{"compound": "Cl₂SZn₂", "space_group": "#164", "method": "SevenNet-0+D3(BJ) (machine-learned potential)", "volume [Å³/atom]": 19.2}
{"compound": "Cu₆PdPt", "space_group": "#123", "method": "DFT (r2SCAN)", "volume [Å³/atom]": 12.4}
{"compound": "Nb₃Pd", "space_group": "#223", "system": "constrained to the V₃Pd lattice", "method": "LAK", "density of states within about 0.2 eV of the Fermi level [states/eV per atom]": 0.887}
{"compound": "ordered Ta₀.₅Nb₀.₅Bi", "space_group": "#25", "system": "-1% (010) biaxial strain", "method": "DFT-PBEsol", "remark": "without LO-TO splitting", "highest zone-center phonon [cm-1]": 218}
{"compound": "AgCuSe₄SiZn", "space_group": "#82", "method": "PET-OMat-S (machine-learned potential)", "volume [Å³/atom]": 23.3}
{"compound": "SiC", "space_group": "P42/mnm", "system": "-2% uniaxial strain along [100]", "method": "DFT (r2SCAN)", "volume [Å³/atom]": 10.6, "expt.": "unstrained SiC (R3m): volume 10.33 Å³/atom (diffraction)"}
{"compound": "Li2HfF6", "space_group": "P-31m", "method": "DFT-PBEsol", "volume [Å³/atom]": 10.9, "expt.": "volume 11.06 Å³/atom (293 K, diffraction)"}
{"compound": "BeTa", "space_group": "#63", "system": "constrained to the BeZr lattice", "method": "hybrid DFT (HSE06)", "density of states within about 0.2 eV of the Fermi level [states/eV per atom]": 0.538, "mean Fermi velocity [10⁵ m/s]": 5.740}
{"compound": "Ga2SeSTe", "space_group": "Cc", "method": "HISS", "volume [Å³/atom]": 27.3}
{"compound": "MgV2Br6", "space_group": "C2/m", "method": "r2SCAN+D3(BJ)", "remark": "not the ground state; without LO-TO splitting", "highest zone-center phonon [cm-1]": 282}
{"compound": "Li₃SbSe₄", "space_group": "#215", "method": "DFT-PBEsol", "calculated band gap [eV]": 1.72}
{"compound": "MnPbPd₂", "space_group": "#225", "method": "r2SCAN+rVV10", "volume [Å³/atom]": 17.0}
{"compound": "F₆FrPt", "space_group": "#166", "system": "+2% (0001) biaxial strain", "method": "vdW-DF-cx", "density of states within about 0.2 eV of the Fermi level [states/eV per atom]": 1.712}
{"compound": "PdSiV₆", "space_group": "#200", "method": "DFT (r2SCAN)", "remark": "without LO-TO splitting", "highest zone-center phonon [cm-1]": 328}
{"compound": "Al₂As₄Ga₃P", "space_group": "#160", "system": "uniaxial strain ε = -2.4% along [112̄0]", "method": "PET-OMat-S+D3(BJ) (machine-learned potential)", "remark": "without LO-TO splitting", "highest zone-center phonon [cm-1]": 386}
{"compound": "BeCl₃Rb", "space_group": "#36", "method": "DFT (r2SCAN)", "hole mass (harmonic mean over directions) [m_e]": 2.004}
{"compound": "Ti3Ru2Ga", "space_group": "P4/mmm", "method": "DFT (r2SCAN)", "volume [Å³/atom]": 14.8}
{"compound": "MgZrGa2", "space_group": "P4/mmm", "method": "LAK", "volume [Å³/atom]": 18.4}
{"compound": "AlSi₂Sr", "space_group": "#164", "system": "constrained to the LaAlSi₂ lattice", "method": "DFT (r2SCAN)", "remark": "doubtful", "density of states within about 0.2 eV of the Fermi level [states/eV per atom]": 0.213}
{"compound": "Ge₂Mg₃PtZn₃", "space_group": "#189", "method": "PET-OMAD-S (machine-learned potential)", "elastic constant C44 [GPa]": 12.97, "Poisson's ratio (Hill average)": 0.407, "longitudinal speed of sound in a polycrystal [km/s]": 3.900, "transverse speed of sound in a polycrystal [km/s]": 1.545, "elastic Debye temperature [K]": 202.7}
{"compound": "InN₆Sc₄Y", "space_group": "#164", "method": "PET-OMAD-S (machine-learned potential)", "remark": "without LO-TO splitting", "highest zone-center phonon [cm-1]": 635}
{"compound": "L12 NiPt₃", "method": "DFT (r2SCAN)", "lowest optical phonon at the zone centre (negative if imaginary) [cm⁻¹]": 118.8}
{"compound": "GaPrSe₂", "space_group": "#6", "method": "PBEsol+U", "largest spin moment on one atom [μB]": 1.979}
{"compound": "ordered Zr₀.₂₅Ti₀.₇₅Si", "space_group": "#8", "system": "uniaxial [100] strain of +2%, laterally clamped", "method": "DFT (r2SCAN)", "remark": "without LO-TO splitting", "highest zone-center phonon [cm-1]": 457}